Simulation summary

Task: estimate the HSE06 hybrid DFT result for KGe3P3 in Pnma.
Answer: computed E_g^dir 1.81 eV

Task: estimate the HSE06+D3 result for chalcopyrite BeSiAs2 in I-42d.
Answer: computed E_g^dir 1.56 eV, computed energy gap including spin-orbit interaction 1.45 eV, mass density 4.28 g/cc and energy relative to competing phases -117 meV atom⁻¹

Task: estimate the HSE06 hybrid DFT result for ordered Mg0.75Zn0.25Te in I-42m.
Answer: computed E_g^dir 3.00 eV and computed energy gap including spin-orbit interaction 2.71 eV

Q: What does HSE06 hybrid DFT give for MgThN2 in R-3m?
A: The computed E_g^dir is 3.17 eV and the computed energy gap including spin-orbit interaction is 2.27 eV.

Task: estimate the r2SCAN meta-GGA result for cubic perovskite SnBaO3.
Answer: computed E_g^dir 2.05 eV
In the lab, it shows a smallest direct gap of 3.5 eV (cubic perovskite, approximate).

Task: estimate the HSE06 hybrid DFT result for CsYO2 in P63/mmc.
Answer: computed E_g^dir 4.50 eV, computed energy gap including spin-orbit interaction 4.21 eV, mass density 5.74 g/cc and energy relative to competing phases -25 meV atom⁻¹

Q: What does HSE06 hybrid DFT give for CrHgPb2O6 in P-1?
A: The computed E_g^dir is 2.78 eV and the computed energy gap including spin-orbit interaction is 2.77 eV.

Task: estimate the HSE06 hybrid DFT result for monoclinic BiBaO3 in C2/m.
Answer: computed E_g^dir 2.03 eV, computed energy gap including spin-orbit interaction 0.81 eV, mass density 7.97 g/cc and energy relative to competing phases -15 meV atom⁻¹
In experiments on BiBaO3 (orthorhombic), the density is 7.88 g/cm³.

Task: estimate the HSE06 hybrid DFT result for stishovite (SiO2) in P4_2/mnm.
Answer: computed E_g^dir 7.65 eV
In the lab, it shows an optical gap of 8.75 eV (single crystal, 290 K, optical absorption threshold).

Q: What does r2SCAN meta-GGA give for SrGeN2 in P2_1/c?
A: The computed E_g^dir is 3.28 eV.

Task: estimate the HSE06 hybrid DFT result for orthorhombic ZnGeN2 in Pna2_1.
Answer: computed E_g^dir 3.21 eV and computed energy gap including spin-orbit interaction 3.21 eV
In the lab, it shows a band gap of 3.2 eV and a band gap of 3.4 eV (vapor-liquid-solid grown, photoluminescence).

Q: What does HSE06 hybrid DFT give for Al2SiCN2 in Cmc2_1?
A: The computed E_g^dir is 4.97 eV, the mass density is 3.26 g/cc and the energy relative to competing phases is 36 meV atom⁻¹.

Task: estimate the HSE06 hybrid DFT result for Li2Ge2O5 in Ccc2.
Answer: computed E_g^dir 5.50 eV

Q: What does HSE06 hybrid DFT give for NaSrLaWReO12As in I-4?
A: The computed E_g^dir is 4.26 eV and the mass density is 5.84 g/cc.

Task: estimate the r²SCAN+U result for CaFeHfSb2(PO4)6 in R3.
Answer: computed E_g^dir 1.53 eV and computed energy gap including spin-orbit interaction 1.50 eV

Task: estimate the HSE06 hybrid DFT result for ThSiS4 in I-42d.
Answer: computed E_g^dir 3.19 eV and computed energy gap including spin-orbit interaction 3.09 eV

Q: What does HSE06 hybrid DFT give for Sr6CaZrB6O18 in R-3?
A: The computed E_g^dir is 6.18 eV.

Q: What does HSE06 hybrid DFT give for MoCdSrBaO6 in P2_1?
A: The computed E_g^dir is 3.90 eV.

Q: What does HSE06 hybrid DFT give for Be6MgN4 in P-3m1?
A: The computed E_g^dir is 1.32 eV.

Task: estimate the HSE06 hybrid DFT result for HfMg2CaLi2N4 in P-3m1.
Answer: computed E_g^dir 2.58 eV

Task: estimate the HSE06 hybrid DFT result for MgTe2O5 in P4_2/nbc.
Answer: computed E_g^dir 4.61 eV

Task: estimate the HSE06 hybrid DFT result for AlCu3LiSbO6 in P6_322.
Answer: computed E_g^dir 2.46 eV and computed energy gap including spin-orbit interaction 2.42 eV

Q: What does HSE06 hybrid DFT give for Al3O6B in Pm?
A: The computed E_g^dir is 6.28 eV.

Task: estimate the HSE06 hybrid DFT result for Cs2Rb3Sr2Ta2O8F3 in C2.
Answer: computed E_g^dir 5.06 eV

Q: What does HSE06 hybrid DFT give for CuBiLiSbS4 in Pmn2_1?
A: The computed E_g^dir is 1.71 eV.

Q: What does HSE06 hybrid DFT give for SrZrSe3 in Pnma?
A: The computed E_g^dir is 0.82 eV, the computed energy gap including spin-orbit interaction is 0.76 eV, the mass density is 5.29 g/cc and the energy relative to competing phases is 25 meV atom⁻¹.

Q: What does HSE06 hybrid DFT give for Np2Te3 in Pnma?
A: The computed E_g^dir is 0.62 eV.

Q: What does HSE06 hybrid DFT give for CoTaGe in F-43m?
A: The computed E_g^dir is 2.28 eV.

Task: estimate the HSE06 hybrid DFT result for ReSb5O28S4 in R3.
Answer: computed E_g^dir 3.10 eV and computed energy gap including spin-orbit interaction 2.84 eV

Task: estimate the r²SCAN+rVV10 result for Rb2SeS4 in C2.
Answer: computed E_g^dir 1.64 eV and computed energy gap including spin-orbit interaction 1.62 eV

Q: What does HSE06 hybrid DFT give for In2AuKS4 in P-3m1?
A: The computed E_g^dir is 2.50 eV and the computed energy gap including spin-orbit interaction is 2.36 eV.

Task: estimate the HSE06 hybrid DFT result for alpha-W2HfO8.
Answer: computed E_g^dir 5.53 eV